{"formula": "CoFe4Te4", "sg": "Pmm2", "case": "(001) surface", "xc": "r²SCAN", "remark": "may be polar", "surface energy [J/m²]": 0.16}
{"formula": "S2SnTa", "sg": "P63/mmc, No. 194", "xc": "Meep, on r²SCAN", "wire-grid extinction ratio at 248 nm [dB]": 53.6, "wire-grid transmittance at 248 nm [%]": 42}
{"formula": "Ba2Ir3Si5", "sg": "Ibam, No. 72", "xc": "r²SCAN", "theoretical band gap [eV]": 0.00}
{"formula": "B3NSc3", "sg": "Cmcm, No. 63", "xc": "PBEsol", "magnetic moment [μB per atom]": 0.00}
{"formula": "Bi2Ca2O12Ta2Ti", "sg": "P1, No. 1", "xc": "r²SCAN", "shear modulus [GPa]": 66, "Young's modulus [GPa]": 162}
{"formula": "Al2Ba3Ge4", "sg": "P31m, No. 157", "xc": "r²SCAN", "magnetic moment [μB per atom]": 0.00}
{"formula": "BiSbSe3", "sg": "P2/m, No. 10", "xc": "r²SCAN+rVV10", "volume [Å³ per atom]": 28.2}
{"formula": "(10-11)-oriented As3In2IrSr2 surface", "sg": "P-6m2, No. 187", "xc": "r²SCAN", "surface energy [J/m²]": 0.78}
{"formula": "(0001)-oriented Bi2InRh3 surface", "sg": "P-6m2, No. 187", "xc": "r²SCAN+rVV10", "work function [eV]": 4.24}
{"formula": "Ag2O2Pd", "sg": "Immm, No. 71", "case": "temperature: 300, bands: hse06, carriers: electrons, doping: 19", "xc": "phonons at Γ and the response to a field (r²SCAN+rVV10)", "static permittivity, as AMSET was given it": 21.5, "polar phonon's effective energy [meV]": 18}
{"formula": "CaLaN3Nb2O3", "sg": "Pmc21, No. 26", "xc": "HSE06", "theoretical band gap [eV]": 2.87}
{"formula": "AgScSe2", "sg": "P3m1, No. 156", "case": "temperature: 900, bands: hse06, carriers: electrons, doping: 19", "xc": "AMSET without the carriers' screening of phonons (r²SCAN's bands fitted to HSE06's, with spin-orbit coupling)", "Seebeck coefficient with 10¹⁹ electrons per cm³ at 900 K by AMSET [μV/K]": -552, "peak power factor with electrons at 900 K by AMSET [μW/(cm K²)]": 16.0, "peak power factor with electrons at 900 K by AMSET along the best axis [μW/(cm K²)]": 21.7, "ratio of the best axis's peak power factor with electrons at 900 K by AMSET to the worst axis's at that doping": 4.3, "peak figure of merit with electrons at 900 K for an assumed lattice": 0.90}
{"formula": "CoFe6Sn", "sg": "R-3m, No. 166", "xc": "r²SCAN", "formation energy [eV per atom]": 0.00}
{"formula": "Ir9Si5", "sg": "P-3m1", "xc": "r²SCAN", "phonon-limited resistivity at 300 K along the best direction in r2SCAN [μΩ cm]": 12.89, "ratio of the highest to the lowest resistivity by direction in r2SCAN": 1.38, "phonon-limited resistivity at 77 K by Ziman's formula in r2SCAN [μΩ cm]": 2.44, "rise of the phonon-limited resistivity with temperature at 300 K in r2SCAN [% per K]": 0.362, "Drude lifetime of the electrons at 300 K in r2SCAN [fs]": 8.3, "plasma energy in r2SCAN [eV]": 6.44}
{"formula": "KPbSb", "sg": "Pnma, No. 62", "xc": "r²SCAN", "density [g/cm³]": 5.20, "energy above competing phases [meV/atom]": 37, "cohesive energy [eV/atom]": 2.47}
{"formula": "AlCu2FeO4", "sg": "P2/c, No. 13", "xc": "r²SCAN+U", "theoretical band gap [eV]": 1.45}
{"formula": "CaDyN4TaW", "sg": "Pmma, No. 51", "xc": "r²SCAN", "density [g/cm³]": 11.14, "states at Fermi level [per eV per atom]": 0.008}
{"formula": "Rb3P6N11", "sg": "P4bm", "xc": "PBEsol", "magnetic moment [μB per atom]": 0.00}
{"formula": "Al2BiSb2", "sg": "P3m1, No. 156", "xc": "r²SCAN", "volume [Å³ per atom]": 31.0}
{"formula": "rutile GeO2", "case": "temperature: 300, bands: hse06, carriers: electrons, doping: 19", "xc": "strained cells' stresses (r²SCAN)", "longitudinal modulus, as AMSET was given it [GPa]": 450}
{"formula": "NaO3V", "sg": "R3c, No. 161", "xc": "HSE06", "theoretical least direct gap [eV]": 3.68, "lab value": "NaO3V (C2/c): band gap = 3.1 eV (powder, 295 K, diffuse reflectance)"}
{"formula": "(111)-oriented B4NiSm surface", "sg": "Pbam, No. 55", "case": "no spin", "xc": "r²SCAN", "surface energy [J/m²]": 1.97}
{"formula": "PSe", "sg": "P21/c, No. 14", "xc": "r²SCAN+rVV10", "density [g/cm³]": 3.46, "energy above competing phases [meV/atom]": -24, "cohesive energy [eV/atom]": 3.21}
{"formula": "YSiHBrF3", "sg": "Pm", "xc": "r²SCAN", "theoretical Kane energy of the transition across the least direct gap [eV]": 4.82}
{"formula": "N4Sc2W", "sg": "Fd-3m, No. 227", "xc": "r²SCAN", "volume [Å³ per atom]": 12.2}
{"formula": "AgAl4K2NaS8", "sg": "P21/c, No. 14", "xc": "r²SCAN+rVV10", "lattice thermal conductivity in its best direction at 300 K by the Boltzmann equation in r2SCAN [W/(m K)]": 0.87}
{"formula": "In3Sn", "sg": "Pm-3m, No. 221", "xc": "PBEsol", "volume [Å³ per atom]": 25.8}
{"formula": "GaS", "sg": "R-3m", "xc": "HSEsol", "volume [Å³ per atom]": 22.3, "lab value": "GaS (P63/mmc): volume = 21.57 Å³/atom (diffraction)"}
{"formula": "Au3HPd", "sg": "P4/nmm, No. 129", "xc": "r²SCAN", "magnetic moment [μB per atom]": 0.00}
{"formula": "F4Ge3Li6N4O4Zn3", "sg": "I-4, No. 82", "case": "temperature: 300", "xc": "Boltzmann equation in r²SCAN", "mean lattice thermal conductivity at 300 K by the Boltzmann equation in r2SCAN [W/(m K)]": 15.96, "lattice thermal conductivity in r2SCAN at 300 K in the worst direction [W/(m K)]": 6.67, "ratio of the lattice thermal conductivity in r2SCAN at 300 K in the best direction to that in the worst": 3.1, "mean width of the phonons, as a share of their frequency, in r2SCAN at 300 K [%]": 1.0, "share of the lattice thermal conductivity that is tunnelling between modes at 300 K by the Boltzmann equation in r2SCAN [%]": 2.73}
{"formula": "Rb4O", "sg": "Pbam", "xc": "phonons alone in PBEsol, at 300 K", "mean free path of electrons at 300 K [nm]": 29.2}
{"formula": "O14Si4SrTa2", "sg": "Pc, No. 7", "xc": "r²SCAN", "bulk modulus [GPa]": 86}